Simulation summary

S (space group P3221), Bi_S center, substitution level 1/27; WC (remark: doubtful: it includes the strain energy of another functional's geometry); energy of substitution 0.64 eV
TaAlN2O (space group Cc); GGA-PBE; E_f -1.60 eV per atom
Au, (110) face, 17.3-Å-thick slab; GGA-PBEsol; workfunction 5.11 eV; vs experiment: work function = 5.28 eV (fcc, (110) 1x2 reconstructed, (110) face, UPS secondary electron cut-off)
C (space group R-3m), 2D slab, 2 layers thick; r2SCAN+rVV10; mean NN distance 1.419 Å; out-of-plane distance between the outermost atoms 3.597 Å; average layer-to-layer distance 3.597 Å
Al4PAs3 (space group Cm), (010) face, 9.9-Å-thick slab; DFT-LDA; ionization energy 5.69 eV
palladium tantalum niobium selenide PdTaNbSe6 (space group Cm); rVV10; average layer-to-layer distance 6.253 Å
Ti4TaMo2Al9 intermetallic (space group Pmmm); MACE-MPA-0 (machine-learned potential); E_f -0.34 eV per atom
Ga3AsP2O12 (space group C2); GGA-PBEsol; low-frequency dielectric constant 6.1
SnGeSi6 (space group R3m), V_Sn[0] center, 32-atom host supercell, chemical potentials taken from the elemental phases; rSCAN (remark: doubtful: it includes the strain energy of another functional's geometry); formation energy 3.36 eV
B1 CsI, (110) face, 5.4-Å-thick slab; GGA-PBEsol; electron affinity (EA) 1.52 eV; vs experiment: CsI (Pm-3m): electron affinity = 0.1 eV
Ge2N2O (space group Cmc21); HSE06@PBE; calculated minimum direct band gap 4.397 eV
β-InCl, F_i[0] center, 24-atom supercell, Cl-rich conditions; AM05 (remark: doubtful: it includes the strain energy of another functional's geometry); formation energy -2.16 eV
In2SeS (space group R3m); PBE+D3(BJ) (remark: without LO-TO splitting); top zone-centre optical mode 263 cm-1
magnesium tin oxide MgSnO2 (space group Pm), Al_Mg center (site 2 of 3), substitution level 1/6; PBE+D3(BJ) (remark: doubtful: the moment doesn't fit the electron count, so bands are partly filled on this k-mesh); net spin magnetic moment per cell 0.523 μ_B; highest spin magnetic moment among all atomic sites 0.037 μ_B
Al2SeS (space group R3m), sheet, 3 layers; DFT-LDA; calculated band gap 1.38 eV
Bi2Te2S (space group R-3m), 2D slab, 2 layers thick; PBE+D3; ionization energy 5.12 eV
tin germanide SnGe2 (space group P3m1), V_Sn[0] center (site 2 of 2), 24-site supercell; r2SCAN meta-GGA; avg. 1NN radial relaxation around the defect (+ outward, − inward) -0.753 Å; largest atomic shift in the host crystal 2.447 Å
titanium tantalum silicide TiTaSi2 (space group P-6m2); vdW-DF-cx (remark: doubtful: it includes the strain energy of another functional's geometry); E_f -0.42 eV per atom
Ba2SrSi6N2O12 (space group P3); r2SCAN meta-GGA; V/N 13.4 Å³/atom
W2Mo5 (space group C2/m), (100) surface, 4.7 Å film; DFT-LDA (remark: doubtful: it includes the strain energy of another functional's geometry); E_surf 3.89 J/m²
anatase HfO2, (110) face, 7.0-Å-thick slab; BLYP; calculated band gap 3.44 eV; vs experiment: bulk HfO2 (phase not stated): band gap = 5.68 eV (approximate value)
cadmium telluride CdTe, (110) face, 14.0-Å-thick slab; PW91; ionization energy 5.29 eV; vs experiment: ionisation energy = 5.8 eV ((110) face)
GaInAsSb (space group P3m1), V_Ga[0] center (next to 4 As), 32-site supercell; PBE+D3(BJ) (remark: doubtful); net spin magnetic moment per cell 0.283 μ_B; highest spin magnetic moment among all atomic sites 0.039 μ_B
Cu3Al2, (001) film, about 10 Å thick ({103} on the underlying tetragonal axes); GGA-PBEsol; unit cell dimension a 2.960 Å; length of lattice vector b 8.621 Å; mean NN distance 2.453 Å; out-of-plane distance between the outermost atoms 7.995 Å
SbVS4 (space group P2/m), sheet, 2 layers; DFT-LDA (remark: doubtful); cleavage energy 0.34 J/m²
lithium molybdenum carbide LiMoC2 (space group R-3m), (11-20) face, 4.6-Å-thick slab; r2SCAN meta-GGA; mean NN distance 2.040 Å; film thickness (nucleus to nucleus) 3.293 Å; separation of the closest pair of atoms 1.949 Å
indium gallium aluminum arsenide InGaAlAs3 (space group Imm2), In_Ga[0] center, 30-atom host supercell, chemical potentials taken from the elemental phases; DFT-LDA (remark: doubtful: it includes the strain energy of another functional's geometry); formation energy -0.06 eV
Ge3H, sheet; HSE06 hybrid DFT; calculated band gap 0.76 eV
gallium aluminum nitride GaAl3N4 (space group P3m1), (11-20) face, 4.7-Å-thick slab; PBE0@PBE; calculated band gap 3.77 eV; vs experiment: Al0.75Ga0.25N (alloy, wurtzite, P63mc): band gap = 5.25 eV (film, 300 K, deep-UV photoluminescence)
niobium tantalum titanium oxide NbTa2TiO8 (space group P-1); GGA-PBEsol; calculated density 7.652 g cm⁻³; mean NN distance 2.005 Å; unit cell dimension a 4.826 Å; length of lattice vector b 5.648 Å; lattice constant c 5.651 Å; average distance between Ti and its 6 nearest neighbours 2.011 Å
β-Ga2O3, (100) face, 17.9-Å-thick slab; r2SCAN meta-GGA; electron affinity (EA) 4.49 eV; vs experiment: electron affinity = 4 eV (single crystal, (100) face, photoemission spectroscopy)
gallium arsenide GaAs, (110) face, 10.2-Å-thick slab; rSCAN (remark: doubtful: it includes the strain energy of another functional's geometry); E_surf 0.71 J/m²; vs experiment: surface energy = 0.76 J/m² ((110) face, fracture surface energy)